DFT results

HSE06 run on BeAl6O10 (beryllium hexaaluminate) (P21/c, No. 14) finished: calculated bandgap energy = 7.46 eV
HSE06 run on NiO (nickel(II) oxide) (Fm-3m, No. 225) finished: aggregate shear modulus = 108 GPa, Young's modulus (isotropic average) = 276 GPa, polycrystalline Poisson's ratio ν = 0.283, elastic constant C11 = 390 GPa, elastic constant C12 = 123 GPa, elastic constant C13 = 123 GPa; vs lab value: shear modulus 90.77 GPa (single crystal, 298 K), Young's modulus 220 GPa (298 K, fully dense), Poisson's ratio 0.28 (single crystal, 298 K), C11 344.6 GPa (bunsenite, single crystal, 298 K), C12 125 GPa
revPBE run on type-I clathrate K4Si23 finished: longitudinal sound speed c_l = 7.56 km s⁻¹, transverse sound velocity v_t = 4.64 km s⁻¹, Debye temperature = 553 K; vs lab value: Debye temperature 577 K (type-I clathrate)
r2SCAN+D4 run on Na7Co2O6 (C2/c) finished: average volume per atom = 13.9 Å^3/atom; vs lab value: volume 14.47 Å³/atom (diffraction)
rVV10 run on inverse spinel magnesium ferrite (Imma, No. 74) finished: aggregate shear modulus = 67.3 GPa, Young's modulus (isotropic average) = 176 GPa, polycrystalline Poisson's ratio ν = 0.309; vs lab value: MgFe2O4 (alloy, Fd-3m): shear modulus 80.1 GPa (ultrasonics at 300 MPa)
rVV10 run on Cs2MgSn3Se8 (P212121, No. 19) finished: average volume per atom = 33.8 Å^3/atom; vs lab value: volume 33.29 Å³/atom (293 K, diffraction)
vdW-DF2 run on In(OH)3 (indium hydroxide) (R-3, No. 148) finished: heat of formation = -1.27 eV per atom; vs lab value: In(OH)3 (Im-3): formation enthalpy -895 kJ/mol (298 K)
LDA run on tetragonal rubidium dihydrogen phosphate finished: incompressibility = 37 GPa
HSE06 run on CeIn3 (Pm-3m, No. 221) finished: heat of formation = -0.60 eV per atom; vs lab value: formation enthalpy -47.88 kcal/mol (AuCu3 type, 298 K, DTA)
r²SCAN run on galena (lead(II) sulfide) finished: incompressibility = 58 GPa; vs lab value: bulk modulus 52.88 GPa (galena, 298 K)
r2SCANh run on Ca2N (R-3m) finished: elastic constant C33 = 58.5 GPa, elastic constant C44 = 3.3 GPa, elastic constant C66 = 39.5 GPa
r²SCAN run on 3R-cuprous chromite finished: average volume per atom = 10.8 Å^3/atom; vs lab value: volume 10.91 Å³/atom (diffraction)
PBE run on orthorhombic antimony triselenide (remark: without LO-TO splitting) finished: ω_max(Γ) = 220 cm-1; vs lab value: highest zone-centre phonon 213 cm⁻¹ (at 300 K, by Raman spectroscopy, on a single crystal)
LDA run on CsGeI3 (cesium germanium triiodide) (R3m, No. 160) finished: calculated bandgap energy = 0.33 eV; vs lab value: band gap 1.6 eV
revTPSS run on hercynite (iron aluminate) (remark: in its own antiferromagnetic order) finished: magnetic moment = 0.00 Bohr magnetons per atom
AM05 run on Cd2SiO4 (cadmium orthosilicate) (Fddd, No. 70) finished: elastic constant C33 = 269 GPa, elastic constant C44 = 23.2 GPa, elastic constant C66 = 37.5 GPa
SCAN run on Ti2AlC MAX phase (P63/mmc) finished: a-axis length = 3.053 Å, lattice parameter c = 13.663 Å; vs lab value: a = 3.04, c = 13.6 Å (powder, XRD)
LAK run on γ-indium monoselenide (R3m, No. 160) finished: heat of formation = -0.74 eV per atom; vs lab value: formation enthalpy -118 kJ/mol (at 298 K)
LAK run on CoPS3 (C2/m) finished: longitudinal sound speed c_l = 4.38 km s⁻¹, transverse sound velocity v_t = 2.47 km s⁻¹, Debye temperature = 249 K
HSE06+D3 run on Na3VB6O13 (P212121, No. 19) finished: calculated bandgap energy = 5.32 eV
PBE run on magnesium aluminate spinel finished: highest Γ phonon frequency (with NAC) = 813 cm-1
PBEsol run on Mo (molybdenum) (Im-3m, No. 229) finished: elastic constant C33 = 500 GPa, elastic constant C44 = 107 GPa, elastic constant C66 = 107 GPa; vs lab value: C44 109 GPa (single crystal, 293 K)
PBE+D3 run on β1-trinickel silicide finished: heat of formation = -0.53 eV per atom; vs lab value: formation enthalpy -149.1 kJ/mol (298 K)
LAK run on rock-salt BaO (Fm-3m), on the r2SCAN structure finished: calculated bandgap energy = 2.43 eV; vs lab value: band gap 3.8 eV
PBE+D3 run on α-bismuth(III) oxide finished: a-axis length = 5.888 Å, b lattice parameter = 8.119 Å, lattice parameter c = 7.466 Å, lattice angle β = 112.36 deg; vs lab value: a = 5.849, b = 8.164, c = 7.504 Å (alpha, monoclinic, 300 K, synchrotron powder XRD, on the paper's own axes)
AM05 run on o-lithium borohydride finished: calculated bandgap energy = 6.84 eV
AM05 run on γ′-Fe4N (Pm-3m) finished: average volume per atom = 9.9 Å^3/atom; vs lab value: Fe4N (P-43m): volume 10.89 Å³/atom (diffraction)
vdW-DF2 run on corundum-type Mg4Ta2O9 (P-3c1) (remark: without LO-TO splitting) finished: ω_max(Γ) = 770 cm-1; vs lab value: highest zone-centre phonon 823 cm⁻¹ (powder, 84 K, Raman scattering)
PBE run on spinel zinc gallate (Fd-3m, No. 227) finished: heat of formation = -1.75 eV per atom
BLYP run on CsLu7Se11 (Cmce, No. 64) finished: average volume per atom = 30.7 Å^3/atom; vs lab value: volume 28.19 Å³/atom (293 K, diffraction)
HSEsol run on perovskite potassium zinc fluoride (Pm-3m, No. 221) finished: calculated bandgap energy = 6.27 eV
r²SCAN run on thenardite (sodium sulphate) (Fddd, No. 70), r2SCAN-D4 optimized structure finished: ε_∞ = 2.20